## ordered La2Sc2Se0.5S0.5 in C2/m, #12
r²SCAN+rVV10 results
enthalpy of formation: -0.64 eV/atom

## LaTi2Ir2 in I4/mmm
PET-MAD-S 1.6 (machine-learned potential) results
remark: without LO-TO splitting
top zone-centre optical mode: 282 cm⁻¹

## ordered GaP0.5As0.25Sb0.25 in P3m1, #156, uniaxial [1-100] strain of -1%
GGA-PBEsol results
computed band-gap energy: 0.00 eV

## BaPb3S4 in Cmmm, #65, uniaxial [010] strain of +1.6%
GGA-PBEsol results
frequency of the lowest Γ-point optical mode (negative values denote imaginary frequencies): -68.88 cm⁻¹

## ScAlPAs in R3m, #160
r²SCAN results
V/N: 24.4 A^3/atom

## RbMgSbCl6 in P312, #149
PET-OMAD-S+D3(BJ) (machine-learned potential) results
V/N: 29.1 A^3/atom

## dicalcium silicate in Fddd, #70
MACE-MPA-0 (machine-learned potential) results
V/N: 13.6 A^3/atom
experiment: Ca2SiO4 (P21/c): volume = 12.37 Å³/atom (diffraction)

## SrSnO3 in Cmcm
r²SCAN results
remark: without LO-TO splitting
top zone-centre optical mode: 679 cm⁻¹

## aluminum sulfide in C2/m, #12
PET-MAD-S 1.6 (machine-learned potential) results
V/N: 18.0 A^3/atom

## In3B2P4Sb in R3m
SCAN+rVV10 results
remark: doubtful: it includes the strain energy of another functional's geometry
enthalpy of formation: 0.08 eV/atom

## YSeF in P4/nmm
SevenNet-l3i5 (machine-learned potential) results
elastic tensor component C44: 41.67 GPa
ν (Hill average): 0.313
longitudinal sound speed in the polycrystalline material: 5.130 km s⁻¹
transverse wave speed cT in a polycrystalline solid: 2.675 km s⁻¹
elastic Debye temperature θD: 339.6 K

## La3ZnCdSn2 in Imm2, #44
MS0 results
enthalpy of formation: -0.69 eV/atom

## InAl2PAs2 in Imm2, #44, under 1 GPa pressure
GLLB-SC results
computed smallest direct gap: 2.840 eV

## CsRbHOCl in P1, -0.75% biaxial strain in the (001) plane
HISS results
remark: doubtful: the cell may not be fully relaxed; without LO-TO splitting
top zone-centre optical mode: 3951 cm⁻¹

## InGaTe2 in P4/mmm, at 3 GPa
HSE results
remark: doubtful
avg. Fermi velocity vF: 8.311 10⁵ m/s

## NaY2AgSe4 in P2/m, -3% uniaxial strain along [010], other dimensions held
HSE results
computed smallest direct gap: 2.637 eV
strain energy per atom: 7.491 meV atom⁻¹
uniaxial stress σ (positive in tension): -3.310 GPa

## ordered Lu2Si0.5Ge1.5O7 in R-3m, #166
GGA-PBEsol results
bulk modulus B: 221 GPa

## NaCuSe in Cmcm, #63, under 6 GPa pressure
GGA-PBEsol results
frequency of the lowest Γ-point optical mode (negative values denote imaginary frequencies): 48.22 cm⁻¹
one-third of the trace of the high-frequency dielectric tensor: 7.969
directionally averaged long-wavelength refractive index: 2.823

## YGaO2Se in P4mm, #99
HSE results
elastic tensor component C33: 184.3 GPa
elastic tensor component C44: 38.49 GPa
ν (Hill average): 0.283
longitudinal sound speed in the polycrystalline material: 5.806 km s⁻¹
transverse wave speed cT in a polycrystalline solid: 3.193 km s⁻¹
elastic Debye temperature θD: 417.7 K

## Ti2SnO6 in P-31m
GGA-PBEsol results
computed band-gap energy: 1.90 eV

## ordered WSe1.25S0.25Te0.5 in Cm, #8
rVV10 results
remark: doubtful
mh* (harmonic average over directions): 0.653 mₑ

## SrCl4 in P-1, #2
WC results
remark: doubtful: it includes the strain energy of another functional's geometry
enthalpy of formation: -1.53 eV/atom

## Sc4AsSb2Bi in P2/m, #10, (001) biaxial strain, ε = -1.2%
GGA-PBEsol results
DOS near EF (about ±0.2 eV): 0.196 states/eV per atom
strain energy per atom: 2.164 meV atom⁻¹
⟨σ∥⟩ (tension positive): -1.246 GPa

## Y4Au3Li in P4/mmm, #123, (001) biaxial strain, ε = +2.4%
HSEsol results
V/N: 23.8 A^3/atom